DFT results

r2SCAN+rVV10 run on Zr₃PbC [Pm3̄m] finished: formation energy per atom = -0.53 eV atom⁻¹
vdW-DF-cx run on NbPdTe₅ [Cmcm] finished: formation energy per atom = -0.37 eV atom⁻¹
HSE06+D3 run on chalcopyrite silver aluminum selenide finished: formation energy per atom = -0.70 eV atom⁻¹
r2SCAN+rVV10 run on ammonium tin tribromide [Pnma] finished: formation energy per atom = -0.67 eV atom⁻¹
r2SCAN+rVV10 run on SrCu₂GeS₄ [P3₂21] finished: formation energy per atom = -0.95 eV atom⁻¹
DFT-r2SCAN run on Sr₂Fe₂O₇ [Fd3̄m] finished: formation energy per atom = -1.83 eV atom⁻¹
DFT-r2SCAN run on Y4SeS3 [P63/mmc] finished: formation energy per atom = -2.21 eV atom⁻¹
DFT-HSE06 run on NiGeTeO₆ [P312] finished: formation energy per atom = -1.31 eV atom⁻¹
r2SCAN+rVV10 run on Ge₅Te₆ [C2/m] finished: formation energy per atom = -0.01 eV atom⁻¹
HSEsol run on Cd₁₆Zn₈TeSe₁₆S₇ [Pm] finished: formation energy per atom = -0.77 eV atom⁻¹
DFT-r2SCAN run on SrTiV₂O₈ [C2/m] finished: formation energy per atom = -2.97 eV atom⁻¹
r2SCAN+rVV10 run on Fe₂Ga₂Se₅ [C2/m] finished: formation energy per atom = -0.49 eV atom⁻¹
DFT-PBEsol run on Hf₂CAs [P6₃/mmc] finished: formation energy per atom = -1.03 eV atom⁻¹
DFT-r2SCAN run on VZn2 [I4/mmm] finished: formation energy per atom = -0.12 eV atom⁻¹
DFT-r2SCAN run on Ti5TaN6 [C2/m] finished: formation energy per atom = -1.81 eV atom⁻¹
DFT-r2SCAN run on triniobium aluminide [Cmcm] finished: formation energy per atom = -0.23 eV atom⁻¹; vs lab value: Nb3Al (Pm-3n): formation enthalpy = -77 kJ/mol (powder, 298 K, Knudsen effusion vapour pressure)